Calculated properties

According to SevenNet-0 (machine-learned potential), Sc2InGaO6 in Cm (remark: without LO-TO splitting) has a highest Γ-point phonon frequency of 687 cm-1. At the DFT-PBEsol level, BaSrHfPbO6 in P42/mmc (remark: without LO-TO splitting) shows a highest Γ-point phonon frequency of 779 cm-1. At the DFT-PBEsol level, fluorite-type PtSn2 (-2.4% biaxial strain in the (001) plane) (remark: without LO-TO splitting) shows a highest Γ-point phonon frequency of 157 cm-1. At the rigid-ion Morse (force field) level, Zn2TiSnO6 in C2/m (remark: without LO-TO splitting) shows a highest Γ-point phonon frequency of 832 cm-1. According to MACE-MPA-0 (machine-learned potential), MgTiO3 in I4/mcm (remark: without LO-TO splitting) has a highest Γ-point phonon frequency of 883 cm-1. In the lab, MgTiO3 (R-3) shows a highest zone-centre phonon of 714 cm⁻¹ (powder, 293 K, Raman spectroscopy). At the DFT-PBEsol level, NbW2CN2 in P-6m2 (remark: without LO-TO splitting) shows a highest Γ-point phonon frequency of 702 cm-1. At the PET-OMat-S (machine-learned potential) level, La2FeO4 in I4/mmm (remark: without LO-TO splitting) shows a highest Γ-point phonon frequency of 673 cm-1. According to DFT-PBE, La2ScAl3O9 in Cmmm (remark: without LO-TO splitting) has a highest Γ-point phonon frequency of 792 cm-1.